Compound, Symmetry, Theory, Result, experiment
Tl3Ac2NpSe6, C2/m, r2SCAN+rVV10, largest magnetic moment from the spin density integrated over an atomic sphere 3.73 Bohr magnetons, -
Ba2GdAmO6, Fm-3m, r2SCAN, largest magnetic moment from the spin density integrated over an atomic sphere 6.82 Bohr magnetons, -
WP4O12, C2/m, r2SCAN+U, largest magnetic moment from the spin density integrated over an atomic sphere 0.94 Bohr magnetons; ΔE (lowest non-altermagnetic order minus lowest altermagnetic order) -1.2 meV per magnetic atom, -
PdFeNb6, I4/mmm, r2SCAN, largest magnetic moment from the spin density integrated over an atomic sphere 2.55 Bohr magnetons, -
SrCuCoF6, C2, r2SCAN+U, largest magnetic moment from the spin density integrated over an atomic sphere 2.63 Bohr magnetons, -
CuMnCaGe2, I-4m2, r2SCAN, largest magnetic moment from the spin density integrated over an atomic sphere 3.69 Bohr magnetons, -
Fe2Ca3Ge4, C2/m, r2SCAN, largest magnetic moment from the spin density integrated over an atomic sphere 2.68 Bohr magnetons, -
Li3FeVP2O10H2, P1, r2SCAN+U, largest magnetic moment from the spin density integrated over an atomic sphere 3.48 Bohr magnetons, -
NbNpCsO6, Imma, r2SCAN+U, largest magnetic moment from the spin density integrated over an atomic sphere 1.05 Bohr magnetons; ΔE (lowest non-altermagnetic order minus lowest altermagnetic order) -1.4 meV per magnetic atom, -
Cr2NiS4, C2/m, r2SCAN, largest magnetic moment from the spin density integrated over an atomic sphere 2.62 Bohr magnetons, "ordered moment = 1.57 μB (for Cr, 1.8 K, powder neutron diffraction)"
MnPd4Au7, P-1, r2SCAN, largest magnetic moment from the spin density integrated over an atomic sphere 4.32 Bohr magnetons, -
InGeIrO6, P-31c, r2SCAN, largest magnetic moment from the spin density integrated over an atomic sphere 0.76 Bohr magnetons, -
AuNi2MnN, P4/mmm, r2SCAN, largest magnetic moment from the spin density integrated over an atomic sphere 3.28 Bohr magnetons, -
Na2VO(P2O7), P4bm, r2SCAN+U, largest magnetic moment from the spin density integrated over an atomic sphere 0.71 Bohr magnetons; average spin splitting in the highest 1 eV of occupied states 0.000 eV; avg. spin splitting (CBM to CBM + 1 eV) 0.003 eV; ΔE (lowest non-altermagnetic order minus lowest altermagnetic order) 0.0 meV per magnetic atom, -
Mn2TlLiCl6, C2/c, r2SCAN+U+rVV10, largest magnetic moment from the spin density integrated over an atomic sphere 4.32 Bohr magnetons; average spin splitting in the highest 1 eV of occupied states 0.036 eV; avg. spin splitting (CBM to CBM + 1 eV) 0.022 eV; ΔE (lowest non-altermagnetic order minus lowest altermagnetic order) -0.1 meV per magnetic atom, -
K2Co(SeO4)2·2H2O, P-1, r2SCAN+U, largest magnetic moment from the spin density integrated over an atomic sphere 2.64 Bohr magnetons, -
TlPdCe, P-62m, r2SCAN, largest magnetic moment from the spin density integrated over an atomic sphere 0.98 Bohr magnetons, -
AlGaFe, Pmmm, r2SCAN, largest magnetic moment from the spin density integrated over an atomic sphere 1.92 Bohr magnetons, -
Cu2Ag5F12, Cm, r2SCAN+U, largest magnetic moment from the spin density integrated over an atomic sphere 0.80 Bohr magnetons, -
UCr2Tl2S6, C2/m, r2SCAN, largest magnetic moment from the spin density integrated over an atomic sphere 2.83 Bohr magnetons, -
Mn3CuCl8, C2/m, r2SCAN+U+rVV10, largest magnetic moment from the spin density integrated over an atomic sphere 4.48 Bohr magnetons, -
NbFe5Al4, P4/mmm, r2SCAN, largest magnetic moment from the spin density integrated over an atomic sphere 2.19 Bohr magnetons, -
AlGaCo2Fe2Zr2, P-4m2, r2SCAN, largest magnetic moment from the spin density integrated over an atomic sphere 2.22 Bohr magnetons; average spin splitting in the highest 1 eV of occupied states 0.090 eV; avg. spin splitting (CBM to CBM + 1 eV) 0.070 eV; max. current spin polarization P_max 36 %; ΔE (lowest non-altermagnetic order minus lowest altermagnetic order) 48 meV per magnetic atom, -
Zn3AgK4F12, Im-3m, r2SCAN, largest magnetic moment from the spin density integrated over an atomic sphere 0.54 Bohr magnetons, -
V6MnGa5, Cmmm, r2SCAN, largest magnetic moment from the spin density integrated over an atomic sphere 3.22 Bohr magnetons, -
TlRuS2O8, R-3, r2SCAN, largest magnetic moment from the spin density integrated over an atomic sphere 0.64 Bohr magnetons, -
PuLuRa2O6, Fm-3m, r2SCAN+U, largest magnetic moment from the spin density integrated over an atomic sphere 2.77 Bohr magnetons, -
Np2UCs2Se6, C2/m, r2SCAN+rVV10, largest magnetic moment from the spin density integrated over an atomic sphere 3.67 Bohr magnetons, -
Co2LiP3O10, P21/m, r2SCAN+U, largest magnetic moment from the spin density integrated over an atomic sphere 2.64 Bohr magnetons; ΔE (lowest non-altermagnetic order minus lowest altermagnetic order) -1.5 meV per magnetic atom, -
fredrikssonite (Mg2MnO5B), -, r2SCAN+U, largest magnetic moment from the spin density integrated over an atomic sphere 3.34 Bohr magnetons; ΔE (lowest non-altermagnetic order minus lowest altermagnetic order) -38 meV per magnetic atom, -
GaCo3V2, Cmmm, r2SCAN, largest magnetic moment from the spin density integrated over an atomic sphere 1.48 Bohr magnetons, -
RhY2SrO6, P21/c, r2SCAN, largest magnetic moment from the spin density integrated over an atomic sphere 0.55 Bohr magnetons; ΔE (lowest non-altermagnetic order minus lowest altermagnetic order) -5.0 meV per magnetic atom, -